Computed values

Within PBE+D3(BJ), ordered MoS1.75Se0.25 [Pm] is found to have a cell length a of 5.478 angstrom, a unit-cell parameter b of 3.165 angstrom and a c of 12.18 angstrom. Ba2SrCdGe4Si [Cm] was studied in PBEsol, where its cell length a equals 12.46 angstrom, its unit-cell parameter b equals 4.364 angstrom and its c equals 9.046 angstrom. Within r2SCAN, Ca substituting for Sc (site 3 of 3) in Sc3InN4 [P2/c] (8.33% Ca) is found to have a cell length a of 5.599 angstrom, a unit-cell parameter b of 6.457 angstrom, a c of 5.622 angstrom, an average distance from the impurity site to the 6 nearest atoms of 2.352 angstrom and a change in cell volume per atom of 1.553 %. Within r2SCAN, the Bi_{Si} defect (next to 1 Mo, 2 Nb, 9 Si and 2 Ti) in TiNb2MoSi8 [C222] (dopant: Bi, 12.5%) is found to have a cell length a of 8.754 angstrom, a unit-cell parameter b of 8.749 angstrom, a c of 4.847 angstrom, an average distance from the impurity site to the 14 nearest atoms of 3.010 angstrom and a change in cell volume per atom of 9.214 %. The As_{Se} defect in ordered Mg0.5Zn0.5S0.75Se0.25 [P3m1] (1 out of 4) was studied in PBEsol, where its cell length a equals 3.924 angstrom, its c equals 12.98 angstrom, its average distance from the impurity site to the 4 nearest atoms equals 2.407 angstrom and its change in cell volume per atom equals -0.116 %. The Zn_{Al} defect in ordered NiGa0.5Al0.5 [Fm-3m] (1 out of 8) was studied in r2SCAN, where its cell length a equals 5.736 angstrom, its average distance from the impurity site to the 8 nearest atoms equals 2.506 angstrom and its change in cell volume per atom equals 0.009 %. Bi substituting for As (site 4 of 5) in Ga3Al2As5 [Cm] (1 in 15) was studied in PBE, where its cell length a equals 7.101 angstrom, its unit-cell parameter b equals 4.101 angstrom, its c equals 16.89 angstrom, its average distance from the impurity site to the 4 nearest atoms equals 2.688 angstrom and its change in cell volume per atom equals 2.224 %. Within r2SCAN, the Zn_{In} defect (site 1 of 3) in ordered In0.375Al0.625N [Pm] (1 out of 6) is found to have a cell length a of 5.675 angstrom, a unit-cell parameter b of 3.216 angstrom, a c of 10.53 angstrom, an average distance from the impurity site to the 4 nearest atoms of 2.032 angstrom and a change in cell volume per atom of -1.651 %. RuNiGe2 [P4/mmm] was studied in PBEsol, where its cell length a equals 3.012 angstrom, its c equals 5.738 angstrom, its D_calc equals 9.730 g cm⁻³, its average nearest-neighbour interatomic distance equals 2.551 angstrom and its shortest interatomic distance equals 2.533 angstrom. Within r2SCAN, the Cu_{Au} defect in β-Ti3Au (1 out of 8) is found to have a cell length a of 5.077 angstrom, an average distance from the impurity site to the 12 nearest atoms of 2.816 angstrom and a change in cell volume per atom of -0.709 %. The F_{O} defect (site 1 of 2) in ordered Hf0.5Zr0.5GeO4 [I-4] (1 out of 16) was studied in PBEsol, where its cell length a equals 4.936 angstrom, its c equals 10.47 angstrom, its average distance from the dopant site to its nearest neighbor equals 2.078 angstrom and its change in cell volume per atom equals 2.354 %. Within PBE, TaW2Mo2N5 [P-6m2] is found to have a cell length a of 2.891 angstrom and a c of 14.38 angstrom. Within PBE, InGa2PSb2 [P3m1] is found to have a cell length a of 4.329 angstrom and a c of 10.70 angstrom. cubic BaZrO3 was studied in PBEsol, where its cell length a equals 4.182 angstrom, its D_calc equals 6.280 g cm⁻³, its average nearest-neighbour interatomic distance equals 2.264 angstrom and its average distance from Zr to its 6 nearest neighbors equals 2.091 angstrom. Experimentally, BaZrO3 (Pm-3m) has a = 4.192 Å (cubic perovskite, powder, 300 K, X-ray diffraction) and a density of 6.24 g/cm³ (cubic perovskite). Within PBE, HfZrCN [R3m] (under +2% of biaxial strain in the (0001) plane) is found to have a cell length a of 3.335 angstrom and a c of 15.85 angstrom. Within PBEsol, In2GaAs3 [P3m1] is found to have a cell length a of 4.207 angstrom, a c of 10.33 angstrom, a D_calc of 5.498 g cm⁻³, an average nearest-neighbour interatomic distance of 2.546 angstrom and a shortest interatomic distance of 2.463 angstrom.